DFT results

PbTi4O9 (C2); r2SCAN+rVV10; V/N: 13.5 Å³/atom
hexagonal Cu1 S7 Sc3 Si1 (P6_3); PBEsol; V/N: 17.5 Å³/atom
Mn2C (P63/mmc), on the lattice of Mn2N; PBEsol; electronic DOS in a window of about ±0.2 eV centered on the Fermi energy: 0.491 states/eV per atom; isotropic shear modulus μ (Hill approximation): 244.7 GPa; VRH Young's modulus: 600.4 GPa; elastic tensor component C11: 639.9 GPa; elastic tensor component C12: 195.9 GPa; elastic tensor component C13: 197.9 GPa
LaGaO3 (Imma); HSEsol; calculated min. direct gap: 5.389 eV [measured: LaGaO3 (Pnma): band gap = 4.4 eV]
C15 LuNi2, on the lattice of PuNi2; optPBE-vdW; highest spin magnetic moment among all atomic sites: 0.000 μ_B; VRH Poisson's ratio: 0.327; polycrystalline P-wave velocity: 4.046 km s⁻¹; aggregate shear-wave velocity VS: 2.052 km s⁻¹; θD from elastic constants: 276.3 K [measured: unstrained LuNi2 (F-43m): Debye temperature = 278 K (polycrystal, calorimetric, Cp/T against T² below 4 K)]
hexagonal strontium digallide (P6/mmm); PBEsol; E_f: -0.52 eV atom⁻¹
hexagonal ZrNi7 intermetallic (P-6m2); PBEsol; net magnetic moment μ: 0.14 μ_B/atom
monoclinic C14H8S2 (P2_1/c); rVV10; calculated band gap Eg: 2.50 eV [measured: optical gap = 3.25 eV (powder, absorption edge in diffuse reflectance)]
rhombohedral Al3 As3 In4 P4 (R3m), on the lattice of In4Al3P4Sb3; HSE06; calculated band gap Eg: 0.92 eV
C6H8Cl4Hg2N2 (P-1); r2SCAN+D3(BJ); a-axis length: 3.875 Å; length of lattice vector b: 8.043 Å; unit-cell parameter c: 9.981 Å; crystal density: 3.577 g cm⁻³; avg. NN distance rNN: 1.483 Å
orthorhombic RhNiAg2Al4 intermetallic (Imm2); r2SCAN; E_f: -0.42 eV atom⁻¹
rhombohedral As4 Ga7 P2 Sb1 (R3m); vdW-DF-cx; calculated band gap Eg: 0.00 eV
monoclinic aluminum bismuth sulfide AlBiS (C2/m), on the lattice of InBiS; HSE06+D3(BJ); calculated min. direct gap: 1.422 eV
rhombohedral magnesium lead sulfide Mg3Pb4S7 (R-3m); HSE06; a-axis length: 3.956 Å; unit-cell parameter c: 69.70 Å; crystal density: 5.938 g cm⁻³; avg. NN distance rNN: 2.804 Å; shortest Pb–neighbor distance in the first coordination shell: 2.925 Å; longest Pb–X distance (X = first-shell neighbor): 2.954 Å
orthorhombic magnesium cadmium cobalt oxide MgCdCo2O4 (Cmmm); PET-OMat-S (machine-learned potential) (remark: without LO-TO splitting); highest phonon wavenumber at q = 0 (without LO–TO splitting): 530 cm⁻¹
FeN3O3Br (P63mc), at 3 GPa; HSE06+D3; calculated band gap Eg: 2.35 eV
ZrRu5Si4 (P4/mmm), +1.12% shear strain between [001] and [100]; LDA; electronic DOS in a window of about ±0.2 eV centered on the Fermi energy: 0.445 states/eV per atom
monoclinic C18H12N2S2 (C2); rVV10; CBM effective mass: 3.09 m_0
SrIr2Si2 (I4/mmm); PET-OMAD-S (machine-learned potential); isotropic shear modulus μ (Hill approximation): 86.04 GPa; VRH Young's modulus: 206.7 GPa; elastic tensor component C11: 261.8 GPa; elastic tensor component C12: 94.67 GPa; elastic tensor component C13: 62.94 GPa; elastic tensor component C33: 137.7 GPa
CBr4 (I-42m), at 1 GPa; r2SCAN+D3(BJ); V/N: 27.2 Å³/atom [measured: CBr4 (C2/c) at ambient pressure: volume = 31.88 Å³/atom (diffraction)]
orthorhombic indium vanadium oxide In3VO4 (Imm2); PET-OMAD-S (machine-learned potential) (remark: without LO-TO splitting); highest phonon wavenumber at q = 0 (without LO–TO splitting): 797 cm⁻¹
Co2Pt (P-3m1), +1% biaxial strain in the (0001) plane; PBEsol; mean in-plane normal stress in the tension-positive convention: 4.890 GPa
cubic V3Co intermetallic (Pm-3n), +1% uniaxial strain along [110]; r2SCAN; E_strain: 1.065 meV atom⁻¹; uniaxial stress (tension positive): 2.764 GPa
monoclinic Al1 Bi2 Cl1 S4 (C2/m); PBEsol; E_f: -0.74 eV atom⁻¹